* wurtzite gallium mononitride (No. 186), ε = +1.5% along [11-20], all other strain components zero: DFT-PBEsol (remark: without LO-TO splitting) ω_max(Γ) 667 cm^-1; vs experimental value: unstrained GaN (P63mc): highest zone-centre phonon 692 cm⁻¹ (300 K, inelastic x-ray scattering)
* SnPbSTe (No. 25): MACE-MPA-0 (machine-learned potential) (remark: without LO-TO splitting) ω_max(Γ) 177 cm^-1
* half-Heusler BiNiLu: DFT-PBEsol (remark: without LO-TO splitting) ω_max(Γ) 184 cm^-1
* AlMoTiC (No. 164): r2SCAN+rVV10 (remark: without LO-TO splitting) ω_max(Γ) 653 cm^-1